Simulation summary

MgY2B6 (space group P6/mmm) | r²SCAN | density: 4.320 g/cm³ | mean distance to the nearest neighbour: 2.121 Å | lattice constant a: 5.595 Å | lattice constant c: 3.785 Å | mean distance from the Y site to its 12 nearest neighbours: 2.661 Å
K2AlH5 (space group P4/mmm) | WC | hole mass (harmonic mean over directions): 0.923 m_e
VWS4 (space group Amm2) | HSE06+D3(BJ) (remark: doubtful) | lowest optical phonon at the zone centre (negative if imaginary): 43.36 cm⁻¹
Pt3RhCu2Al6 (space group I4mm) | PET-OMat-S (machine-learned potential) (remark: without LO-TO splitting) | highest zone-center phonon frequency: 331 cm⁻¹
HfTeSe2S2 (space group P-1) | r²SCAN+D3(BJ) | calculated band gap: 0.9 eV
BaSrBi2S5 (space group Cm), [100]–[010] shear strain: +2.4% | PBEsol (remark: without LO-TO splitting) | highest zone-center phonon frequency: 271 cm⁻¹
TiSi2-type RuAl2 | HSE06 | volume: 14 Å³ per atom
HgI2 (space group Cmc21), at 2 GPa | MACE-MPA-0+D3(BJ) (machine-learned potential) (remark: doubtful) | volume: 32 Å³ per atom [expt.: HgI2 (Cmc21) at ambient pressure: volume 40.75 Å³/atom (diffraction)]